Compound, Space group, Case, Theory, Remark, Result, observed
AlB2P2As, "I-4m2, no. 119", +0.5% uniaxial deformation along [001], PBEsol, -, ΔE vs. the undeformed cell 0.239 meV/atom; uniaxial stress (tension positive) 1.051 GPa, -
θ-TaN, "P-6m2, no. 187", -, RPBE, -, volume 11 Å^3/atom, volume = 10.78 Å³/atom (diffraction)
cooperite (PtS), -, -1.5% (001) biaxial strain, HSE06@PBE, -, theoretical minimum direct band gap 1.518 eV, unstrained PtS (P42/mmc): optical gap = 0.8 eV (298 K)
perovskite MgCNi3, -, -3% (001) biaxial strain, PBEsol, -, "DOS within ~0.2 eV of E_F 0.818 states/eV per atom; Drude ħω_p (rms average over x, y and z) 3.483 eV; Drude plasma frequency for light polarized in the basal plane 3.487 eV; ω_p ∥ c 3.476 eV; product of resistivity and electron mean free path, averaged over directions 10.61 10⁻¹⁶ Ω m²; ρλ figure of merit for basal-plane transport 10.71 10⁻¹⁶ Ω m²", "unstrained MgCNi3 (Pm-3m): plasma energy = 2.11 eV (polycrystal, 300 K, Drude-Lorentz fit to infrared conductivity)"
B1 RbF, -, -, PBEsol, -, G_H 14.44 GPa; polycrystalline Young's modulus (Hill) 37.16 GPa; single-crystal elastic constant C11 59.70 GPa; single-crystal elastic constant C12 13.61 GPa; single-crystal elastic constant C44 10.47 GPa; highest Γ-point phonon frequency of the simulation cell 169.5 cm⁻¹, "shear modulus = 12.84 GPa (rock salt, 295 K, Hill average of single-crystal constants, ultrasonic pulse), Young's modulus = 33.35 GPa (NaCl structure, polycrystal, 298 K, Voigt-Reuss-Hill average of single-crystal constants, from single-crystal elastic constants), C11 = 55.25 GPa (300 K), C12 = 12.5 GPa (rock salt, single crystal), C44 = 9.25 GPa (NaCl structure, single crystal, 298 K, adiabatic, ultrasonic)"
BaAlGeH, "P3m1, no. 156", -, LDA, -, theoretical minimum direct band gap 1.209 eV, -
Ge3Si, P-4m2, -, PBEsol, -, G_H 53.31 GPa; polycrystalline Young's modulus (Hill) 129.2 GPa; single-crystal elastic constant C11 153.8 GPa; single-crystal elastic constant C12 22.46 GPa; single-crystal elastic constant C13 48.48 GPa, -
Si2GeSn, "P-4m2, no. 115", +1% (001) biaxial strain, WC, -, ΔE vs. the undeformed cell 1.816 meV/atom; avg. in-plane stress (+ = tension) 1.161 GPa, -
GaAlN2, "P4/mmm, no. 123", +1.2% (001) biaxial strain, PBEsol, -, a 2.961 Å; cell length c 4.101 Å; mass per unit volume 5.759 g/cm³; average nearest-neighbor distance 2.050 Å; min. Ga–1NN distance 2.050 Å; longest Ga–neighbour distance in the first coordination sphere 2.094 Å, -
antifluorite Mg2Si, -, +1% (110) biaxial strain, PBEsol, -, volume 21 Å^3/atom, unstrained Mg2Si (Fm-3m): volume = 21.34 Å³/atom (diffraction)
CaWO4, I41/amd, -, PET-OMAD-S (machine-learned potential), -, volume 15 Å^3/atom, "CaWO4 (I41/a): volume = 13.04 Å³/atom (298 K, diffraction)"
LiAgSb2, "P4/nmm, no. 129", -, PBEsol, doubtful, DOS within ~0.2 eV of E_F 0.424 states/eV per atom, -
ScInGaN3, "P3m1, no. 156", -, PET-MAD-S 1.6 (machine-learned potential), -, K_0 216 GPa, -
zinc-blende SiC, -, -, HSE06@PBE, -, theoretical minimum direct band gap 5.762 eV, "smallest direct gap = 6.0 eV (cubic, 300 K)"
K3NaCl4, "Pm-3m, no. 221", -, PBEsol, -, mass per unit volume 2.057 g/cm³; average nearest-neighbor distance 3.054 Å; a 6.107 Å; average distance d_avg from Na to the 6 nearest atoms 3.054 Å; average distance d_avg from K to the 6 nearest atoms 3.054 Å, -
AlB2-type NbB2, P6/mmm, "+1% uniaxial strain along [0001], other dimensions held", rev-vdW-DF2, -, lowest optical-branch frequency at the BZ center (negative for an imaginary mode) 409.0 cm⁻¹, -
LuAsO4, "I41/amd, no. 141", -, PBEsol, -, electron band mass 0.40 m_0, -
InAuAgSn, "P3m1, no. 156", -, PBEsol, -, "DOS within ~0.2 eV of E_F 0.327 states/eV per atom; average Fermi velocity 10.58 10⁵ m/s; Drude ħω_p (rms average over x, y and z) 7.041 eV; Drude plasma frequency for light polarized in the basal plane 7.508 eV; ω_p ∥ c 6.000 eV; product of resistivity and electron mean free path, averaged over directions 11.36 10⁻¹⁶ Ω m²", -
hexagonal ZnTe, "P63mc, no. 186", at 6 gigapascals, PBEsol, doubtful, "orientation-averaged phonon thermal conductivity at 300 K 12.48 W m⁻¹ K⁻¹; lattice thermal conductivity perpendicular to the c axis at 300 K 12.19 W m⁻¹ K⁻¹; mean phonon thermal conductivity κ_ph at 300 K, excluding phonon-isotope scattering 13.06 W m⁻¹ K⁻¹", "ZnTe (F-43m) at ambient pressure: thermal conductivity = 0.18 W/(cm K) (300 K, lattice part); ZnTe (cubic, F-43m) at ambient pressure: thermal conductivity = 0.18 W/(cm K) (300 K)"
Ag, -, at 3 gigapascals, EAM (force field), -, volume 17 Å^3/atom, Ag (Fm-3m) at ambient pressure: volume = 16.87 Å³/atom (diffraction)
Cs3RbPd2C4, Cm, -, PBEsol, -, volume 28 Å^3/atom, -
MoGeSi, Fdd2, -, r²SCAN, -, mass per unit volume 7.661 g/cm³; average nearest-neighbor distance 2.569 Å; a 4.691 Å; lattice constant b 8.767 Å; cell length c 8.292 Å; mean Mo-site bond distance (CN = 10) 2.677 Å, -
Rb2PtC2, "P-3m1, no. 164", keeping the Cs2PtC2 lattice, HSE06, -, theoretical minimum direct band gap 1.587 eV, -
rock-salt PbSe, "Fm-3m, no. 225", +2.4% uniaxial deformation along [001], r²SCAN, -, volume 30 Å^3/atom, "unstrained PbSe (Fm-3m): volume = 28.67 Å³/atom (298 K, diffraction)"
SiGe, "P-6m2, no. 187", -, MACE-MPA-0 (machine-learned potential), -, heat of formation 0.0 eV atom⁻¹, -
InGaAl2P4, P-42m, -, PBEsol, -, hole eff. mass (directional harmonic avg.) 0.278 m_0; G_H 42.84 GPa; polycrystalline Young's modulus (Hill) 109.2 GPa; single-crystal elastic constant C11 121.0 GPa; single-crystal elastic constant C12 61.75 GPa, -
wurtzite GeC, P63mc, at 4.5 GPa, PBEsol, without LO-TO splitting, highest Γ-point phonon frequency 786 cm⁻¹, -
cadmoselite (CdSe), -, at 1 gigapascals, HSE06@PBE, -, theoretical minimum direct band gap 1.481 eV, CdSe (P63mc) at ambient pressure: band gap = 1.7 eV (300 K)
Ba2NH, "R-3m, no. 166", -, HSE06@PBE, -, theoretical band gap 2.0 eV, -
GeSi3, "Fmm2, no. 42", +2% uniaxial deformation along [100], PET-OMat-S (machine-learned potential), -, volume 23 Å^3/atom, -
rock-salt LaTe, -, -, PBE, -, DOS within ~0.2 eV of E_F 0.598 states/eV per atom; average Fermi velocity 8.046 10⁵ m/s, -
rutile HfO2, -, -, r²SCAN+rVV10, -, electron band mass 0.75 m_0, -